Benchmark for Sn4As3 (R-3m)

Band gap: calculated: PBE+D3(BJ) 0.00 eV; LDA 0.00 eV; GGA-PBEsol 0.00 eV; GGA-PBE 0.00 eV; rev-vdW-DF2 0.00 eV; optB88-vdW 0.00 eV; MS2 0.00 eV; r²SCAN 0.00 eV; r2SCAN+rVV10 0.00 eV | measured: 0 eV (laitakarite type, a metal, no gap)
Resistivity at 300 K: calculated: the Boltzmann equation for a metal (on r2SCAN's electron-phonon coupling, with PBEsol's spin-orbit correction) 24.77 μΩ cm; GGA-PBEsol 17.17 μΩ cm; r²SCAN 23.03 μΩ cm; PBEsol+SOC 18 μΩ cm | measured: 34 μΩ cm (single crystal, in the basal plane, 300 K, four-probe)
Superconducting temperature: calculated: r²SCAN 0.68 K; isotropic Eliashberg theory in PBEsol 0.4 K; r2SCAN, by McMillan's formula 0.79 K; PBEsol+SOC 0.55 K; Eliashberg theory (on r2SCAN's linear response, with PBEsol's spin-orbit correction), by isotropic Eliashberg theory 0.9 K; anisotropic Eliashberg theory in PBEsol 0.4 K; r2SCAN, by Allen and Dynes formula 0.81 K; PBEsol+SOC, by McMillan's formula 0.64 K; anisotropic Eliashberg theory in r2SCAN 0.7 K; isotropic Eliashberg theory in r2SCAN 0.7 K; PBEsol+SOC, by Allen and Dynes formula 0.66 K | measured: 1.2 K (laitakarite type); 1.14 K (in a structure assigned to a non-centrosymmetric group, by heat capacity, on a single crystal)